Within PBEsol, LiLaAg4Ge4 (P4mm, #99) is found to have a calculated band gap of 0.0 eV.
Within PBE, ZrTi3N4 (C2/m, #12) is found to have a volume of 10 Å³/atom.
Within WC, Al2PAs (R3m, #160) (+1.2% biaxial strain in the (0001) plane) is found to have a volume of 22 Å³/atom.
InAs (F-43m) (at 3 GPa) was studied in MS2 (remark: doubtful: the gap is so narrow that the bands may be inverted), where its electron effective mass equals 0.02 m_e. Experiment gives InAs (zincblende, F-43m) at ambient pressure an electron mass of 0.022 m_e (298 K).
InGaAl4Sb6 (P3m1, #156) was studied in RPBE, where its calculated smallest direct gap equals 0.232 eV.
An atomically thin sheet of SnGeTe2 was studied in PBE+SOC (remark: doubtful), where its electron affinity equals 3.2 eV.
δ-MoN (P63mc, #186) (-1% biaxial strain in the (0001) plane) was studied in LDA (remark: doubtful: the average over energy may be far from the value at the Fermi level itself, and can even change the other way), where its density of states within about 0.4 eV of the Fermi level equals 0.412 states/eV per atom.
Cu2Ni3Sn2 (Cm) (+2.4% biaxial strain in the (100) plane) was studied in PBE, where its longest distance from Sn to its first shell of neighbours equals 3.055 Å and its strain normal to the (100) plane equals -4.470 %.
LaYAl2O6 (Imm2, #44) was studied in MACE-MPA-0 (machine-learned potential), where its lowest optical phonon at the zone centre (negative if imaginary) equals 49.93 cm⁻¹.
Within HSE06@PBE, Mg2SnGeN4 (Pc, #7) (+2% biaxial strain in the (001) plane) is found to have a calculated smallest direct gap of 2.862 eV.
Within LDA, Co2Pt2SiGe (P-6m2) is found to have a magnetic moment of 0.1 μB/atom.
Within PBE, Hf2ZrTiO8 (I-42m, #121) (-0.8% uniaxial strain along [100]) (remark: doubtful) is found to have an electron effective mass of 2.80 m_e.
Mg2CeLa (Fm-3m) (+1% biaxial strain in the (001) plane) was studied in PBEsol, where its density equals 4.738 g/cm³, its mean distance to the nearest neighbour equals 3.341 Å, its shortest distance from Mg to its first shell of neighbours equals 3.341 Å, its longest distance from Mg to its first shell of neighbours equals 3.341 Å and its strain normal to the (001) plane equals -1.280 %.
HP-LaPtSn was studied in MS2 (remark: doubtful: it includes the strain energy of another functional's geometry), where its formation energy equals -1.1 eV/atom.
VSSe (P63mc, #186) was studied in PBE+D3(BJ), where its formation energy equals -0.8 eV/atom.
AgInTe2 (R-3m) was studied in PET-MAD-S 1.6 (machine-learned potential), where its bulk modulus equals 49 GPa. As measured, AgInTe2 (chalcopyrite, I-42d) has a bulk modulus of 29.6 GPa.
Within GW (G0W0 from PBE), BiOF (R-3m, #166) is found to have a calculated band gap of 4.1 eV. When BiOF (P4/nmm) is measured, the optical gap is 3.67 eV (from a Tauc plot for an indirect gap, at an unstated temperature, by diffuse reflectance, on a powder).
Mg2PbPBr3 (P4/mmm, #123) was studied in PBEsol, where its formation energy equals -0.9 eV/atom.
Within PBEsol, Cd2Hg2Se3Te (Pm, #6) is found to have a lattice constant a of 7.182 Å, a lattice constant b of 4.396 Å, a lattice constant c of 7.607 Å, a density of 6.848 g/cm³, a mean distance to the nearest neighbour of 2.670 Å and a β of the conventional cell of 90.00 °.
Within LDA+U, AgCrS2 (P-3m1, #164) (on the lattice of NaCrS2) is found to have a magnetic moment of 0.8 μB/atom.
Within PBE, Cd2STe (R3m, #160) is found to have a bulk modulus of 41 GPa.
Within PBEsol, rhombohedral GeTe (-1.2% uniaxial strain along [0001]) is found to have a mean transverse strain of 0.268 %.
Within PBEsol, C40 NbSi2 (P6422, #181) (+3% uniaxial strain along [1-100]) is found to have a mean transverse strain of -0.447 %.
Within PBE, NiAl (P213) is found to have a volume of 12 Å³/atom. As measured, NiAl (Pm-3m) has a volume of 11.96 Å³/atom (diffraction).
Within PBE, cubic perovskite PbTiO3 is found to have a hole mass (harmonic mean over directions) of 0.448 m_e, a shear modulus (Hill average) of 91.02 GPa, a Young's modulus (Hill average) of 232.2 GPa, an elastic constant C11 of 282.5 GPa and an elastic constant C12 of 117.4 GPa. Experimentally, it has a C11 of 234 GPa (cubic paraelectric, 783 K). Experimentally, PbTiO3 (P4mm) has a Young's modulus of 81 GPa (298 K).
SnSi7 (Amm2, #38) (on the lattice of GeSi7) was studied in PET-OMat-S (machine-learned potential), where its bulk modulus equals 99 GPa.
cubic BaSnO3 (-0.5% uniaxial strain along [001]) was studied in PBEsol, where its calculated band gap equals 0.9 eV. As measured, BaSnO3 (cubic perovskite, Pm-3m) has a band gap of 2.99 eV (single crystal, 298 K, indirect, melt-grown, undoped, optical absorption).
Within PBE, RuCo2Cu (Cm, #8) (+3% biaxial strain in the (100) plane) is found to have a lattice constant a of 8.451 Å, a lattice constant b of 2.625 Å, a lattice constant c of 4.602 Å, a density of 9.368 g/cm³, a mean distance to the nearest neighbour of 2.520 Å and a shortest distance from Cu to its first shell of neighbours of 2.555 Å.
Within PBE, wurtzite CdS (+1% biaxial strain in the (0001) plane) is found to have a strain normal to the (0001) plane of -0.856 %.
Within PBE, Sr2NiTeO6 (I4/m, #87) is found to have a largest spin moment on one atom of 1.695 μB.
Within PET-MAD-S 1.6 (machine-learned potential), Cd3TeO6 (P21/c, #14) (+3% biaxial strain in the (010) plane, other dimensions held) is found to have an energy relative to the unstrained cell of 19.86 meV/atom and a mean in-plane stress, positive in tension of 7.765 GPa.
LaLuAl2O6 (R32, #155) was studied in PBE (remark: doubtful), where its mean distance from the Lu site to its 3 nearest neighbours equals 2.204 Å.